| Formula | Symmetry | System | Method | Cell volume per atom [Å^3/atom] | measured |
|---|---|---|---|---|---|
| Pb3Sn3Se2Te4 | C2/m | - | DFT-PBEsol | 30.6 | - |
| AlB2-type magnesium diboride | P6/mmm | - | HISS | 9.5 | volume = 9.68 Å³/atom (diffraction) |
| L12 PtPd₃ | - | - | PET-OMat-S (machine-learned potential) | 15.3 | - |
| Ta-Pt compound TaPt | R3̄m | - | rMS-RPBEl | 16.2 | - |
| AgRhS₂ (silver rhodium sulfide) | R3̄m | - | DFT-r2SCAN | 19.3 | - |
| magnesium iron hydride (Mg₂FeH₆) | Fm3̄m | at 20 GPa | DFT-PBEsol | 6.0 | Mg2FeH6 (Fm-3m) at ambient pressure: volume = 7.38 Å³/atom (diffraction) |
| InAlN2 | P3m1 | - | DFT-r2SCAN | 12.9 | - |
| Sr₂FeO₂F₂ | I4/mmm | uniaxial strain ∥ [110]: -3.6% | DFT-r2SCAN | 14.4 | - |